Calculated properties

| compound | symmetry | case | experimental value | theory | remark | computed widest gap near the Fermi level [eV] | computed gap between filled and empty levels [eV] |
|---|---|---|---|---|---|---|---|
| tetragonal Ga2GeS | I-42d, #122 | - | - | HSE06 | - | 1.567 | 1.567 |
| ZnTe (zinc telluride) | - | vanadium-for-Zn substitution, 25% V | undoped ZnTe (F-43m): band gap 2.39 eV (2 K) | revM06 | doubtful | 2.429 | 2.429 |